r2SCAN gives CrIrO₄₈Sr₆Ti₅V₁₁ (P1, No. 1) a cell volume per atom of 14.3 Å^3/atom.
PBEsol predicts that As₈Ni₉ (Fm-3m, No. 225) has a cell volume per atom of 15.6 Å^3/atom.
r2SCAN predicts that TmMg2 (Cmcm) has a cell volume per atom of 25.1 Å^3/atom.
r2SCAN predicts that Co₂Ge₆Ni (Immm, No. 71) has a cell volume per atom of 14.8 Å^3/atom.
r2SCAN gives Ca₂Ga₂O₅ (Ima2, No. 46) a cell volume per atom of 12.1 Å^3/atom.
r2SCAN gives Ir11Pt2HgSn12Bi2 (R-3m) a cell volume per atom of 20.6 Å^3/atom.
r2SCAN gives iridium (C2/m, No. 12) (spin-paired calculation) a cell volume per atom of 15.4 Å^3/atom. In experiments on Ir (Fm-3m), the volume is 14.15 Å³/atom (diffraction).
r2SCAN predicts that Au₄C₃Ta₅ (P3m1, No. 156) has a cell volume per atom of 14.8 Å^3/atom.
r²SCAN+rVV10 gives HgV2O6 (Pbca) a cell volume per atom of 11.5 Å^3/atom. In experiments on it, the volume is 11.81 Å³/atom (diffraction).
r2SCAN predicts that Ag₉Ru₁₀Sc₁₀SiZr₅ (I4, No. 79) has a cell volume per atom of 17.6 Å^3/atom.
r²SCAN+rVV10 predicts that CsY5Ni4Bi4Te2 (P3m1) has a cell volume per atom of 26.3 Å^3/atom.
r2SCAN gives ordered Sn₀.₁Ge₀.₉ (I-4, No. 82) a cell volume per atom of 23.9 Å^3/atom.
r2SCAN gives Sc2PS (R-3m) a cell volume per atom of 18.3 Å^3/atom.
r²SCAN+rVV10 gives CaHgTe₂ (Pa-3, No. 205) a cell volume per atom of 32.4 Å^3/atom.
PBEsol predicts that AlBe₄CuO₆ (P6₃/mmc, No. 194) has a cell volume per atom of 7.8 Å^3/atom.
r2SCAN predicts that ScTaMn2Ni8 (P-4m2) has a cell volume per atom of 12.4 Å^3/atom.
r2SCAN gives MgPdHg2 (Fm-3m) a cell volume per atom of 18.5 Å^3/atom.
r²SCAN+U predicts that S₄Sb₄Se₄Si (F-43m, No. 216) has a cell volume per atom of 26.8 Å^3/atom.
r2SCAN gives AgAl₄Cu₃O₈ (R-3m, No. 166) a cell volume per atom of 10.2 Å^3/atom.
r2SCAN predicts that calcium scandate (Pnma, No. 62) has a cell volume per atom of 11.7 Å^3/atom. As measured, CaSc2O4 (Pnma) has a volume of 11.80 Å³/atom (diffraction).
r2SCAN gives ClCrO₄Sc (C2/m, No. 12) a cell volume per atom of 14.2 Å^3/atom.
r2SCAN predicts that HfTaSi (I4/mmm) has a cell volume per atom of 17.7 Å^3/atom.
r2SCAN gives Cu2SiO3 (P-3) a cell volume per atom of 20.0 Å^3/atom.
r2SCAN predicts that Fe3Co2Ge3 (P63/mcm) has a cell volume per atom of 12.3 Å^3/atom.